First-principles data

formula	space group	system	theory	remark	result	experiment
Ca3Au8	No. 229	at 1.5 GPa	PBEsol	-	volume 21 Å³/atom	-
ZnAl2Se4	-	sheet	PBEsol	-	lowest optical phonon at the zone centre (negative if imaginary) 31.06 cm⁻¹	-
Mg2ZnCdO4	No. 115	+1% uniaxial strain along [110]	RPBE	-	mean electron effective mass 0.25 m_e	-
HfTiS4	P2/m	+2.25% shear strain between [010] and [001]	CHGNet 0.3.0+D3(BJ) (machine-learned potential)	-	lowest optical phonon at the zone centre (negative if imaginary) -39.59 cm⁻¹	-
cubic SrTiO3	-	-	GW (G0W0 from PBE)	-	computed smallest direct gap 3.766 eV	smallest direct gap 3.77 eV (cubic perovskite, single crystal, 300 K, spectroscopic ellipsometry)
Mo2Pd3	No. 63	-	PET-OMAD-S (machine-learned potential)	-	elastic Debye temperature 384.5 K	-
rock-salt LaAs	No. 225	+0.5% uniaxial strain along [111]	PBEsol	doubtful	density of states within about 0.2 eV of the Fermi level 0.116 states/eV per atom	-
Zr6AgGa2	No. 189	-	PBE	-	density 6.965 g/cm³; mean distance to the nearest neighbour 2.885 Å; lattice constant a 7.976 Å; lattice constant c 3.439 Å; mean distance from the Ag site to its 6 nearest neighbours 2.804 Å	-
C	No. 69	+2% uniaxial strain along [100]	rev-vdW-DF2	without LO-TO splitting	highest zone-center phonon frequency 1532 cm-1	C (Fmmm): highest zone-centre phonon 1584 cm⁻¹ (nanostructure, Raman)
Ti2NbN3	P-3m1	+2.4% biaxial strain in the (0001) plane, other dimensions held	PBEsol	-	computed band gap 0.0 eV	-
Be2RuPt	No. 123	-	PBE	-	density of states within about 0.2 eV of the Fermi level 0.622 states/eV per atom; mean Fermi velocity 4.765 10⁵ m/s	-
FePd6Au	P4/mmm	+1% biaxial strain in the (110) plane	PBE	-	net magnetic moment 0.6 μB/atom	-
AlTaNbMo3	No. 35	-	PBEsol	-	volume 16 Å³/atom	-
GeSi2C2Sn	P3m1	-	PET-OMAD-S (machine-learned potential)	-	formation energy 0.4 eV/atom	-
Ge2Si	No. 139	-	r2SCAN+rVV10	-	volume 18 Å³/atom	-
InGaNSb	No. 156	-	r2SCAN	-	density of states within about 0.2 eV of the Fermi level 0.151 states/eV per atom	-